Crystal, Space group, experiment, Theory, Shear modulus [GPa], Young's modulus E [GPa]
Li2TiMoO6, R3, -, r²SCAN, 56, 144
BiSb₃, "R3m, rhombohedral", -, r²SCAN, 21, 52
In₂Ir₄Nb₃Sb₃, "P-43m, cubic", -, r²SCAN+rVV10, 67, 180
ordered ScTa₀.₂₅Nb₀.₇₅O₄, "Pmm2, orthorhombic", -, r²SCAN, 95, 247
C40 Si₂V, "P6₄22, hexagonal", "shear modulus 147.9 GPa (single crystal, Hill average of measured single-crystal elastic constants), Young's modulus 331 GPa", r²SCAN, 163, 379
Ca₅Na₂S₈Si₄, "P-3m1, trigonal", -, r²SCAN+rVV10, 33, 83
TaC, P63/mmc, "TaC (Fm-3m): shear modulus 221 GPa, Young's modulus 560 GPa", r²SCAN, 224, 550
BaCs₂O₈W₂, "R-3m, rhombohedral", -, r²SCAN, 13, 34
ordered Mg₀.₇₅Cd₀.₂₅Se₀.₁₂₅S₀.₈₇₅, "P-4m2, tetragonal", -, r²SCAN, 19, 53
ordered InAs₀.₇₅P₀.₂₅, "Pmm2, orthorhombic", -, r²SCAN+rVV10, 30, 77
Al₄Cu₃Si₄, "Ibam, orthorhombic", -, GGA-PBEsol, 45, 118
Cs₅InPb₈, "R-3m, rhombohedral", -, r²SCAN+rVV10, 6, 16
GaGe2SbTe6, P1, -, r²SCAN+rVV10, 14, 35
Ca₂Ge₃O₈, "C2/m, monoclinic", -, r²SCAN, 64, 168
O₂V(B), "C2/m, monoclinic", -, r²SCAN, 65, 174
stannite-type CuGaSe₄Zn₂, -, -, r²SCAN, 31, 81
B1 AsIn, -, "AsIn (F-43m): shear modulus 29.5 GPa (isotropic average of measured elastic constants), Young's modulus 76 GPa (polycrystal)", r²SCAN, 33, 86
Nb₆PbPt, "Pm-3, cubic", -, r²SCAN, 61, 164
HoCuAsO, P4/nmm, -, r²SCAN, 36, 94
GeSe₄Zn₂, "I-42m, tetragonal", -, r²SCAN, 24, 60
SiOS, I41/a, -, r²SCAN, 16, 37
CdAs2, P21/c, -, r²SCAN+rVV10, 20, 53
B₆CoMgNb, "Pmma, orthorhombic", -, GGA-PBEsol, 169, 409
AsBi₂S₂, "C2/m, monoclinic", -, r²SCAN+rVV10, 23, 57
La3Mg2N4, R-3m, -, GGA-PBEsol, 69, 175
ordered Cd₀.₂Zn₀.₈O, "I-4, tetragonal", -, r²SCAN, 34, 95
AgGdO₆Ti₂, "Pmn2₁, orthorhombic", -, r²SCAN, 56, 150
marcasite-type P₂Ru, "Pnnm, orthorhombic", -, r²SCAN, 152, 365
Ba₅O₃Se₂, "Immm, orthorhombic", -, r²SCAN+rVV10, 23, 60
MoO₃Rb, "Pm-3m, cubic", -, r²SCAN, 135, 331
GeTaW, "Ima2, orthorhombic", -, r²SCAN, 89, 237
Al₂Mo₃O₈, "P6₃mc, hexagonal", -, r²SCAN, 94, 247